Simulation summary

ZnMnO2 (Pmc21, orthorhombic) was studied in DFT-PBE, where its net spin moment equals 1.2 Bohr magnetons per atom.
WVSe4 (P-6m2, hexagonal) (on the lattice of TaWSe4) was studied in DFT-PBE, where its net spin moment equals 0.1 Bohr magnetons per atom.
Within DFT-PBEsol, GdRu2Ge2 (I4/mmm) (+0.5% biaxial strain in the (001) plane) is found to have a net spin moment of 1.4 Bohr magnetons per atom. Experimentally, unstrained GdRu2Ge2 (I4/mmm) has a saturation moment per atom of 1.4 μB (in a saturating field, 2 K, vibrating-sample magnetometry).
Co3Zr3Ge2Si (P-6, hexagonal) was studied in RPBE (remark: doubtful), where its net spin moment equals 0.1 Bohr magnetons per atom.
Within PBE+U, Co6Ca2BaO12 (P-6, hexagonal) is found to have a net spin moment of 0.0 Bohr magnetons per atom.
Within DFT (LDA), IrRuTi2O8 (Cmm2, orthorhombic) (-1% uniaxial strain along [010]) is found to have a net spin moment of 0.0 Bohr magnetons per atom.
Within DFT-PBE, Fe3Zr2Ge (P63/mmc, hexagonal) (+2% uniaxial strain along [0001]) is found to have a net spin moment of 0.7 Bohr magnetons per atom.
Within DFT-PBE, TaNb2VO8 (P2/m, monoclinic) (+2% uniaxial strain along [100]) (remark: doubtful) is found to have a net spin moment of 0.0 Bohr magnetons per atom.
ZnFeTe2 (P-4m2, tetragonal) was studied in DFT-PBEsol, where its net spin moment equals 0.0 Bohr magnetons per atom.
Within DFT-r2SCAN, manganese silicon nitride (Pna21, orthorhombic) (spins alternating (001) planes) is found to have a net spin moment of 0.0 Bohr magnetons per atom.
C15 LuFe2 (Fd-3m) (spins ferromagnetic) was studied in DFT-PBEsol, where its net spin moment equals 1.0 Bohr magnetons per atom. Measurements on LuFe2 (Fd-3m) find a net moment of 0.967 μB/atom.
CoCsAsO4 (Pna21, orthorhombic) was studied in DFT-r2SCAN, where its net spin moment equals 0.0 Bohr magnetons per atom.